Computed values

We ran PBE0@PBE on a sheet of orthorhombic Sb2Se3 (Pnma) (2 layers) and found that its E_vac − E_CBM is 3.81 eV. In the lab, Sb2Se3 (Pnma) shows an electron affinity of 4.15 eV.
When selenium on the nitrogen site (next to 3 Sc and 3 Y) in YScAlN3 (P3m1, #156) (doped with 3.7% selenium) is calculated with DFT (LDA), the computed largest energy gap near the Fermi level is 0.297 eV and the computed energy separation between the highest filled and lowest empty states is 0.000 eV.
When the (001) facet of rocksalt silver chloride (Fm-3m, #225) (13.6 Å thick) is calculated with DFT-PBE, the ionization potential is 5.44 eV. As measured, AgCl (Fm-3m) has an ionisation energy of 6 eV (photoemission threshold).
When a sheet of CuSnO2 (P4mm, #99) (2 ML) is calculated with DFT (LDA) (remark: doubtful), the density of states within about 0.2 eV of the Fermi energy is 0.424 states/eV per atom.
When RuCo (P2/m, #10) is calculated with DFT-PBE, the formation energy is 0.17 eV per atom.
When a neutral aluminum-site vacancy (next to 4 N) in Ga2Al2N3As (Cm, #8) (32-atom supercell, elemental reference states) is calculated with DFT-PBE, the defect formation energy is 4.34 eV.
We ran LAK on Ni2RhTe4 (C2/m, #12) (remark: doubtful: it includes the strain energy of another functional's geometry) and found that its mixing enthalpy with respect to C2/m Rh3Te4 and C2/m Ni3Te4 is -1.921 meV per atom.
We ran DFT-PBE on the (101) surface of CuO (P42/mmc) (7.6 Å film) and found that its work function is 4.94 eV. Experimentally, CuO (C2/c) has a work function of 5.34 eV (photoelectric threshold of semiconductor, surface possibly not fully clean).
We ran WC on the (110) facet of potassium triselenide (Cmc2_1, #36) (12.0 Å thick) and found that its ionization potential is 4.24 eV.
We ran DFT-PBE on FeB-type titanium monosilicide and found that its lattice parameter a is 6.532 Å, its lattice parameter b is 3.650 Å, its lattice parameter c is 5.008 Å, its ρ_calc is 4.226 g/cm^3, its average nearest-neighbor distance ⟨d_NN⟩ is 2.488 Å and its smallest interatomic separation is 2.407 Å. As measured, it has a = 6.55, b = 3.64, c = 4.99 Å (published cell of synthetic TiSi, on the paper's own axes) and a density of 4.21 g/cm³ (X-ray).
We ran r2SCAN0 on TiSiO4 (P2) and found that its computed largest energy gap near the Fermi level is 6.705 eV and its computed energy separation between the highest filled and lowest empty states is 6.705 eV.
When a (010) film of Fe2Co (about 8 Å thick ({110} on the underlying cubic axes)) is calculated with DFT-PBEsol, the work function is 5.01 eV.
When fluorine on the nitrogen site (next to 6 Zr) in HfZr2N3 (P-3m1, #164) (doped with 16.7% fluorine) is calculated with DFT (LDA), the density of states within about 0.4 eV of the Fermi energy is 0.389 states/eV per atom.
We ran DFT-PBEsol on a neutral oxygen-site vacancy (next to 2 Ti) in Sr2TiNbO6 (P4/mmm, #123) (30-atom supercell, elemental reference states) and found that its defect formation energy is 6.09 eV.
When a neutral oxygen interstitial in HfZrC2 (R-3m, #166) (28-atom simulation cell) is calculated with DFT-PBEsol, the maximum atomic displacement in the host lattice is 0.160 Å.
When the (001) facet of cadmium selenide (Fm-3m, #225) (17.2 Å thick) is calculated with DFT-PBEsol (remark: doubtful: it includes the strain energy of another functional's geometry), the surface energy γ is 0.35 J/m².